Task: estimate the r2SCAN meta-GGA result for Sc2Ir5SiB2 in P4/mbm.
Answer: cell volume per atom 13.1 Å^3/atom
In the lab, it shows a volume of 13.06 Å³/atom (diffraction).